1. Bi₄Te₃Se₃, 2D form: PBE+D3(BJ) electron affinity 4.77 eV
2. chalcopyrite MgSiAs₂(110) surface, t_film = 6.3 Å: HSEsol calculated direct band gap 0.968 eV; vs experiment: bulk MgSiAs2 (I-42d): band gap 1.83 eV